DFT results

According to SevenNet-0 (machine-learned potential), NiYSi (space group I41md) has an elastic constant C44 of 29.66 GPa, a Poisson's ratio (Hill average) of 0.374, a longitudinal speed of sound in a polycrystal of 5.049 km/s, a transverse speed of sound in a polycrystal of 2.268 km/s and an elastic Debye temperature of 290.0 K.
At the DFT-PBEsol level, BeCdPb2S4 (space group P3m1) (lattice fixed to that of Pb2CdBeSe4) shows a hole mass (harmonic mean over directions) of 1.677 m_e.
According to DFT-PBEsol, Ce2FeNiN (space group P4/mmm) (remark: without LO-TO splitting) has a highest zone-center phonon of 894 cm-1.
At the DFT-PBEsol level, MnPdNiGa (space group I-4m2) (-1% biaxial strain in the (001) plane) shows a lattice constant a of 3.777 Å, a lattice constant c of 7.170 Å, a density of 9.410 g/cm³, a mean distance to the nearest neighbour of 2.604 Å, a shortest distance from Ga to its first shell of neighbours of 2.604 Å and a longest distance from Ga to its first shell of neighbours of 2.671 Å.
At the DFT-PBEsol level, AuNi3Se (space group Pm-3m) shows a volume of 15.4 Å³/atom.
At the DFT (LDA) level, ScLuGe2O7 (space group C2) shows an electron effective mass of 0.44 m_e.
According to DFT-HSE06, RuFe2B3 (space group R32) has a density of states within about 0.2 eV of the Fermi level of 0.253 states/eV per atom.
At the DFT-r2SCAN level, CoCdO2 (space group P4/nmm) (remark: not the ground state) shows a magnetic moment of 0.75 μB/atom.
At the GAM level, Zr5C4 (space group R-3m) shows a formation energy of -0.25 eV/atom.
At the DFT-r2SCAN level, Ga2Sc3N5 (space group I-4m2) (under biaxial strain of -3.6% in the (001) plane) shows a volume of 12.8 Å³/atom.
According to GFN1-xTB (tight binding), AlGa3PAs3 (space group P3m1) has a bulk modulus of 60 GPa.
At the DFT-PBEsol level, CuK5As2 (space group R-3m) shows an electron effective mass of 0.20 m_e.
At the DFT (LDA) level, rock-salt uranium arsenide shows a bulk modulus of 109 GPa. When it is measured, the bulk modulus is 90 GPa.
At the DFT-PBEsol level, Rb3SbTe4 (space group I-43m) shows an electron effective mass of 0.42 m_e.
According to DFT-PBEsol, HfNiGe (space group P4/nmm) has a density of states within about 0.2 eV of the Fermi level of 0.454 states/eV per atom.
According to DFT-r2SCAN, Pt2TiSi6 (space group P-3m1) (lattice fixed to that of TiNi2Si6) has a density of states within about 0.2 eV of the Fermi level of 0.365 states/eV per atom.
At the rSCAN level, Sc2RuCu (space group Fm-3m) (remark: doubtful: it includes the strain energy of another functional's geometry) shows a formation energy of -0.49 eV/atom.
At the DFT-PBEsol level, CuCd5O6 (space group P31m) shows a magnetic moment of 0.08 μB/atom.
According to DFT (LDA), InB2NSb2 (space group P3m1) has a calculated band gap of 0.00 eV.
According to DFT-HSE06, ZnMg4S4Se (space group P1) has a calculated band gap of 4.04 eV.
At the DFT-r2SCAN level, Ni3PtFe3Mn (space group Imm2) (under biaxial strain of -0.5% in the (001) plane) shows a lattice constant a of 3.691 Å, a lattice constant b of 3.707 Å, a lattice constant c of 14.21 Å, a density of 10.14 g/cm³, a mean distance to the nearest neighbour of 2.528 Å and a shortest distance from Fe to its first shell of neighbours of 2.500 Å.
At the rigid-ion Morse (force field) level, Ca5BaO6 (space group C2/m) shows a shear modulus (Hill average) of 54.73 GPa, a Young's modulus (Hill average) of 139.0 GPa, a Poisson's ratio (Hill average) of 0.270, a longitudinal speed of sound in a polycrystal of 6.521 km/s, a transverse speed of sound in a polycrystal of 3.661 km/s and an elastic Debye temperature of 495.2 K.
According to DFT-r2SCAN, Mn8VW3 (space group P3m1) (under biaxial strain of -1.2% in the (0001) plane) has a volume of 11.8 Å³/atom.
According to DFT-r2SCAN, Zn2PtPd3Ca4 (space group C2) has a volume of 21.1 Å³/atom.
At the DFT-r2SCAN level, Fe3Ta2Hf (space group P4/mmm) shows a density of states within about 0.2 eV of the Fermi level of 0.593 states/eV per atom, a spin polarisation near the Fermi level of 53.67 %, a largest spin moment on one atom of 1.493 μB and an orbital moment of the most magnetic element of 0.020 μB.
At the r2SCAN+D3(BJ) level, Ga5In3Se5S3 (space group P3m1) (under an applied pressure of 1 GPa) shows a hole mass (harmonic mean over directions) of 0.338 m_e.
According to DFT-HSE06, Ni4GeSi3 (space group P4mm) has a calculated band gap of 0.00 eV.
At the DFT-PBEsol level, CrNb3MoN5 (space group Imm2) shows a volume of 10.0 Å³/atom.
At the rigid-ion Morse (force field) level, aluminum titanate (Al2TiO5) (space group Pnnm) (under biaxial strain of +3% in the (010) plane) shows an energy relative to the unstrained cell of 14.11 meV/atom and a mean in-plane stress, positive in tension of 6.222 GPa.
According to HSE06+D3(BJ), tantalum disulfide (TaS2) (space group Fmm2) (input cell in Fmm2, No. 42) has a calculated band gap of 0.00 eV.
At the PET-OMat-S+D3(BJ) (machine-learned potential) level, CaSr2Br6 (space group C2/m) shows a shear modulus (Hill average) of 9.04 GPa, a Young's modulus (Hill average) of 23.50 GPa and a Poisson's ratio (Hill average) of 0.300.
According to DFT-HSE06, TaLaN2O (space group Fmmm) (under biaxial strain of +1% in the (100) plane) has a calculated smallest direct gap of 1.643 eV, an energy relative to the unstrained cell of 4.025 meV/atom and a mean in-plane stress, positive in tension of 5.184 GPa. Experimentally, unstrained TaLaN2O (alloy, Imma) has a band gap of 2.0 eV (optical measurement).